DFT results

Q: What does PBEsol give for YSc2In3N6 (C2/m) (uniaxially strained by -0.8% along [010])?
A: The volume is 12.4 Å3/atom.

Q: What does LDA give for Y3GaN4 (P3m1) (at 16 GPa)?
A: The calculated band-gap energy is 1.09 eV.

Q: What does PBEsol give for Bi2RuFeO6 (R3) (+3% biaxial strain in the (0001) plane)?
A: The volume is 12.2 Å3/atom.

Q: What does PET-OMat-S (machine-learned potential) give for Cr3PO7 (R3m)?
A: The bulk modulus is 143 GPa.

Q: What does AM05 give for hafnium titanate (Pmc21) (+1.5% biaxial strain in (100), no Poisson relaxation)?
A: The calculated direct gap E_g,dir is 2.864 eV.

Q: What does MEAM (force field) give for FeCo7 (P-6m2) (+1.6% biaxial strain in (0001), no Poisson relaxation)?
A: The strain-induced change in total energy is 8.169 meV/atom and the mean in-plane stress σ_∥ (positive = tensile) is 7.016 GPa.

Task: estimate the PBE result for cristobalite-type BPO4 (I-4).
Answer: arithmetic mean of the Voigt and Reuss shear moduli 60.85 GPa, Young's modulus (Voigt–Reuss–Hill average) 135.3 GPa, c11 147.9 GPa, c12 -37.25 GPa and c13 43.75 GPa

Task: estimate the AM05 result for Si4C3Ge (Amm2) (uniaxially strained by +0.8% along [010]).
Answer: near-Fermi-level density of states (DOS, window half-width ≈ 0.2 eV) 0.102 states/eV per atom

Task: estimate the PBEsol result for L10 PdNi (P4/mmm).
Answer: volume 12.6 Å3/atom

Task: estimate the PBE result for BaSrHf2O6 (P42/mcm).
Answer: calculated band-gap energy 3.86 eV

Task: estimate the PBE0@PBE result for K2ClBr (R-3m) (-2% biaxial strain in the (0001) plane).
Answer: calculated band-gap energy 6.60 eV

Q: What does rev-vdW-DF2 give for 3R-MoSe2 (R3m) (-0.75% biaxial strain in the (0001) plane)?
A: The m_e* is 0.59 mₑ.
Experimentally, MoSe2 (1H monolayer, P63/mmc) has an electron mass of 0.8 m_e (monolayer, temperature dependence of Shubnikov-de Haas oscillation amplitude).

Task: estimate the PBE result for MgCdHf2O6 (R3) (+1.12% shear, axes [0001] and [11-20]).
Answer: strain-induced change in total energy 0.256 meV/atom and shear stress σ_s 0.486 GPa

Task: estimate the r²SCAN result for Ta4WTiC6 (C2/m).
Answer: near-Fermi-level density of states (DOS, window half-width ≈ 0.4 eV) 0.310 states/eV per atom

Task: estimate the PBE0@PBE result for a 2D slab of indium(II) selenide.
Answer: calculated band-gap energy 2.71 eV

Task: estimate the GFN1-xTB (tight binding) result for Al5InAs3P3 (P1) (uniaxially strained by +3.6% along [100]).
Answer: strain-induced change in total energy 6.988 meV/atom and uniaxial stress (tension positive) 2.848 GPa